Computed values

When half-Heusler YPdSb is calculated with SevenNet-l3i5 (machine-learned potential), the volume is 24.1 Å³ per atom.
When LaYAgZn [F-43m] is calculated with LDA, the volume is 23.4 Å³ per atom.
When orthorhombic Mg2GaSi [Amm2] is calculated with HSE06, the volume is 19.4 Å³ per atom.
When tetragonal Ni2AuIn [P4/mmm] is calculated with PET-OMat-S (machine-learned potential), the volume is 14.8 Å³ per atom.
We ran HSE06 on Sr2SiF8 [C2/m] (+2% uniaxial strain along [001]) and found that its volume is 14.5 Å³ per atom.
We ran r²SCAN on tetragonal Cs2AuCdI [P4/nmm] (at p = 2 GPa) and found that its volume is 38.5 Å³ per atom.
When C15 TaV2 [Fd-3m] (-3% uniaxial strain along [110]) is calculated with r2SCAN+SOC, the volume is 14.8 Å³ per atom. Measurements on unstrained TaV2 (Fd-3m) find a volume of 15.29 Å³/atom (diffraction).
We ran PBEsol on cubic CaYCu4 [F-43m] and found that its volume is 16.4 Å³ per atom.